First-principles data

[PET-MAD-S 1.6 (machine-learned potential)] C54 TiSi2: volume = 13.9 Å³ per atom [measured: volume = 14.14 Å³/atom (diffraction)]
[SCAN] Zn7S5Se2 [I-4m2, No. 119] (remark: doubtful: it includes the strain energy of another functional's geometry): formation energy = -0.90 eV per atom
[DFT (r2SCAN)] AgCu7O4 [R-3m, No. 166]: computed band gap = 0.71 eV
[PET-OMAD-S (machine-learned potential)] HfTi2C2N [P-3m1]: formation energy = -1.29 eV per atom
[PBE+D4] As2Se3 [C2/m, No. 12]: volume = 23.1 Å³ per atom [measured: volume = 23.13 Å³/atom (diffraction)]
[r2SCAN+rVV10] Ga2B4N3P3 [P3m1, No. 156], with the lattice vectors of Al2B4N3P3 (remark: doubtful: a control may not isolate what it is meant to, or may not be quite as described): density of states within about 0.4 eV of the Fermi level = 0.186 states/eV per atom
[WC] NdAuPb [P63/mmc, No. 194] (remark: doubtful: it includes the strain energy of another functional's geometry): energy relative to the P63mc structure = -14.73 meV/atom
[LDA (VWN)] YCl3, 2D sheet, in-plane εxx = εyy = -0.75%: mean electron effective mass = 2.25 electron masses
[DFT-PBEsol] Mn3Co3Ni2N2 [P4mm, No. 99] (remark: doubtful): energy relative to the P-4m2 order = 17.47 meV/atom
[DFT-PBE] body-centered tetragonal In: density of states within about 0.2 eV of the Fermi level = 0.454 states/eV per atom, mean Fermi velocity = 14.52 10⁵ m/s, elastic constant C11 = 42.39 GPa, elastic constant C12 = 31.51 GPa, elastic constant C13 = 34.23 GPa, elastic constant C33 = 40.23 GPa [measured: C11 = 44.5 GPa (single crystal, 293 K), C12 = 40 GPa (single crystal), C13 = 41.2 GPa (tetragonal, single crystal), C33 = 44.4 GPa (single crystal, 293 K)]
[MACE-MPA-0 (machine-learned potential)] CuAu-ordered InGaP2: shear modulus (Hill average) = 36.21 GPa, Young's modulus (Hill average) = 93.49 GPa, elastic constant C11 = 126.9 GPa, elastic constant C12 = 38.45 GPa, elastic constant C13 = 57.80 GPa, elastic constant C33 = 108.5 GPa
[DFT (LDA)] Ge2Al2S5 [P-3m1, No. 164]: volume = 18.0 Å³ per atom
[PET-MAD-S 1.6 (machine-learned potential)] antifluorite Li2Te [Fm-3m], +2.25% uniaxial strain along [001], other dimensions held (remark: without LO-TO splitting): highest zone-center phonon frequency = 284 cm⁻¹
[DFT-PBE] WC-type MoN [P-6m2]: density of states within about 0.2 eV of the Fermi level = 0.562 states/eV per atom, mean Fermi velocity = 6.111 10⁵ m/s, shear modulus (Hill average) = 170.3 GPa, Young's modulus (Hill average) = 439.1 GPa, elastic constant C11 = 603.6 GPa, elastic constant C12 = 173.7 GPa [measured: MoN (P63mc): shear modulus = 190 GPa (ultrasonic sound velocities)]
[GFN1-xTB (tight binding)] moissanite-6H (SiC), uniaxial strain ∥ [11-20]: -0.5%: volume = 11.3 Å³ per atom [measured: unstrained SiC (6-layer polytype, P63mc): volume = 10.36 Å³/atom (diffraction)]
[DFT-PBEsol] CdI2, 2D sheet: lattice constant a = 4.224 Å, mean distance to the nearest neighbour = 2.976 Å, height between the outermost atoms = 3.412 Å
[HSE06@PBE] inverse spinel MgGa2O4 [Imma], -0.8% uniaxial strain along [010]: computed smallest direct gap = 4.497 eV
[DFT (LDA)] galena (PbS): shear modulus (Hill average) = 35.36 GPa, Young's modulus (Hill average) = 89.84 GPa, elastic constant C11 = 163.8 GPa, elastic constant C12 = 15.92 GPa, elastic constant C44 = 20.50 GPa, Poisson's ratio (Hill average) = 0.270 [measured: shear modulus = 32.6 GPa (galena), Young's modulus = 70.4 GPa (ultrasonic pulse echo), C11 = 127 GPa (rock salt, 300 K), C12 = 29.8 GPa (300 K), C44 = 23 GPa (300 K), Poisson's ratio = 0.28 (galena, isotropic mean value for mineral)]
[DFT-PBEsol] B3PSb2 [I-4m2, No. 119]: density = 5.463 g/cm³, mean distance to the nearest neighbour = 2.131 Å, lattice constant a = 3.520 Å, lattice constant c = 15.06 Å, mean distance from the B site to its 4 nearest neighbours = 2.165 Å
[PBE0] Sc2GaAlO6 [R3, No. 146]: computed smallest direct gap = 7.336 eV
[revPBE] W3GaN [Pm-3m, No. 221]: density of states within about 0.2 eV of the Fermi level = 0.480 states/eV per atom
[MACE-MPA-0 (machine-learned potential)] YGa5Al2O12 [R3, No. 146]: bulk modulus = 190 GPa
[DFT (LDA)] Zn4SeTe3 [Pmm2] (remark: without LO-TO splitting): highest zone-center phonon frequency = 218 cm⁻¹
[mBJ] Ba3HfZr2O9 [P4/mmm, No. 123] (remark: doubtful): hole mass (harmonic mean over directions) = 1.504 m_e